| formula | space group | case | method | remark | result | expt. |
|---|---|---|---|---|---|---|
| MnP-type NiSi | Pnma | -2% biaxial strain in the (001) plane | PET-OMAD-S (machine-learned potential) | - | cell volume per atom 11.6 Å3/atom | unstrained NiSi (Pnma): volume 12.15 Å³/atom (diffraction) |
| Pr3Ni6Ga2 | Im-3m | - | GGA-PBE | - | cell volume per atom 17.1 Å3/atom | - |
| Co1 Ti1 | R-3m, #166 | - | GGA-PBEsol | - | ρ_calc 6.801 g/cm³; mean nearest-neighbor separation 2.486 Å; a-axis lattice constant 2.838 Å; c 11.21 Å; minimum distance from Co to any other atom 2.486 Å | - |
| GeHfO3 | Amm2 | - | GLLB-SC | - | computed minimum direct band gap 4.917 eV | - |
| CaPbTi2S6 | P4/mmm | on the lattice of SrPbTi2S6 | rSCAN | - | computed energy gap 0.00 eV | - |
| Ge2 Pd1 Ru1 | P21, #4 | - | r2SCAN meta-GGA | doubtful: it includes the strain energy of another functional's geometry | formation energy per atom -0.28 eV atom⁻¹ | - |
| TiPBr | P-6m2 | +1.5% biaxial strain in the (0001) plane | rVV10 | - | strain perpendicular to the (0001) plane -0.658 % | - |
| Nb6 W1 | Fmmm, #69 | on the lattice of WMo6 | GGA-PBEsol | - | density of states within about 0.2 eV of the Fermi energy 1.019 states/eV per atom | - |
| CsCl-type ruthenium monosilicide | - | - | GGA-PBEsol | - | incompressibility 279 GPa | - |
| Ag1 Li3 | P63/mmc, #194 | - | GGA-PBE | - | formation energy per atom -0.16 eV atom⁻¹ | - |
| Cd2 Cl1 P1 | P4mm, #99 | - | DFT-LDA | doubtful | orientationally averaged effective hole mass (harmonic average) 0.886 m_e | - |
| cubic CsPbF3 | Pm-3m | - | MACE-MPA-0 (machine-learned potential) | without LO-TO splitting | maximum zone-center phonon frequency (no LO-TO splitting) 133 1/cm | - |